First-principles data

According to PET-OMat-S (machine-learned potential), ordered Hg0.6Zn0.4Te in No. 119 (remark: without LO-TO splitting) has a highest-frequency Γ mode without LO–TO splitting of 171 1/cm.
According to DFT (r2SCAN), dicalcium cuprate in No. 71 (-1% equibiaxial strain in (100)) (remark: without LO-TO splitting) has a highest-frequency Γ mode without LO–TO splitting of 696 1/cm. Experiment gives unstrained Ca2CuO3 (Immm) a highest zone-centre phonon of 670 cm⁻¹ (powder, FTIR transmission).
At the DFT (r2SCAN) level, TiPdGe in No. 189 (-0.5% uniaxial deformation along [11-20]) (remark: without LO-TO splitting) shows a highest-frequency Γ mode without LO–TO splitting of 261 1/cm.
According to DFT (r2SCAN), ordered SrCdSi0.25Ge0.75 in No. 107 (lattice parameters set to Ca4Cd4SiGe3 values) (remark: without LO-TO splitting) has a highest-frequency Γ mode without LO–TO splitting of 253 1/cm.
At the DFT (PBEsol) level, ferroelectric lithium niobate (under 6 GPa) (remark: without LO-TO splitting) shows a highest-frequency Γ mode without LO–TO splitting of 895 1/cm. In experiments on LiNbO3 (R-3) at ambient pressure, the highest zone-centre phonon is 738 cm⁻¹ (powder, Raman scattering).
According to rev-vdW-DF2, 4H-tin disulfide (+1% equibiaxial strain in (0001)) (remark: without LO-TO splitting) has a highest-frequency Γ mode without LO–TO splitting of 337 1/cm. Experiment gives unstrained SnS2 (P-3m1) a highest zone-centre phonon of 339 cm⁻¹ (single crystal, room-temperature far-infrared reflectivity).
According to DFT (r2SCAN), Ba3MoO6 in No. 12 (+1.5% equibiaxial strain in (001)) (remark: without LO-TO splitting) has a highest-frequency Γ mode without LO–TO splitting of 755 1/cm.
According to hybrid DFT (HSE06), Ti2SnN in No. 166 (remark: without LO-TO splitting) has a highest-frequency Γ mode without LO–TO splitting of 602 1/cm.
At the SevenNet-l3i5 (machine-learned potential) level, MoNiAl2 in No. 123 (remark: doubtful: it relaxed to a cell whose proportions differ from the given one's by over 8%; without LO-TO splitting) shows a highest-frequency Γ mode without LO–TO splitting of 360 1/cm.
At the DFT (PBEsol) level, ordered Ta0.5Nb0.5CoSi in No. 115 ((001)-plane biaxial strain: +1.5%, cell clamped out of plane) (remark: without LO-TO splitting) shows a highest-frequency Γ mode without LO–TO splitting of 371 1/cm.
At the r2SCAN+rVV10 level, Sn2Cd2STe2Se in Pm (remark: without LO-TO splitting) shows a highest-frequency Γ mode without LO–TO splitting of 177 1/cm.
At the DFT (PBEsol) level, Fr2ScInI6 in No. 225 (lattice parameters set to Fr2YInI6 values) (remark: without LO-TO splitting) shows a highest-frequency Γ mode without LO–TO splitting of 185 1/cm.
At the DFT (PBEsol) level, ordered Ba0.2Ca0.8Te in No. 12 (remark: without LO-TO splitting) shows a highest-frequency Γ mode without LO–TO splitting of 196 1/cm.
At the hybrid DFT (HSE06) level, Sc2AuIn in No. 123 (remark: without LO-TO splitting) shows a highest-frequency Γ mode without LO–TO splitting of 234 1/cm.
According to PET-MAD-S 1.6 (machine-learned potential), Hg5SSeTe3 in R3m (remark: without LO-TO splitting) has a highest-frequency Γ mode without LO–TO splitting of 240 1/cm.
According to DFT (PBEsol), ordered Mo0.75W0.25O3 in No. 1 (+1.5% equibiaxial strain in (001)) (remark: without LO-TO splitting) has a highest-frequency Γ mode without LO–TO splitting of 1025 1/cm.
At the PET-OMat-S (machine-learned potential) level, ZrRh2Ag in No. 123 (remark: without LO-TO splitting) shows a highest-frequency Γ mode without LO–TO splitting of 204 1/cm.
According to DFT (PBEsol), Be5Ti in P6/mmm (remark: without LO-TO splitting) has a highest-frequency Γ mode without LO–TO splitting of 780 1/cm.
At the hybrid DFT (HSE06) level, KScIn2I5Cl in P1 (remark: without LO-TO splitting) shows a highest-frequency Γ mode without LO–TO splitting of 288 1/cm.
According to DFT (PBEsol), Ca3ZnAg2 in No. 123 (remark: without LO-TO splitting) has a highest-frequency Γ mode without LO–TO splitting of 170 1/cm.
According to DFT (r2SCAN), copper germanium telluride in No. 44 (-1% equibiaxial strain in (010)) (remark: without LO-TO splitting) has a highest-frequency Γ mode without LO–TO splitting of 221 1/cm.
At the GFN1-xTB (tight binding) level, B2AsN in No. 115 (remark: without LO-TO splitting) shows a highest-frequency Γ mode without LO–TO splitting of 851 1/cm.
According to DFT (PBEsol), Ga4NP2Sb in No. 156 (ε = +2% along [1-100], all other strain components zero) (remark: without LO-TO splitting) has a highest-frequency Γ mode without LO–TO splitting of 583 1/cm.
At the DFT (PBEsol) level, ordered HgSe0.8Te0.2 in No. 160 (-1.2% uniaxial deformation along [0001]) (remark: without LO-TO splitting) shows a highest-frequency Γ mode without LO–TO splitting of 175 1/cm.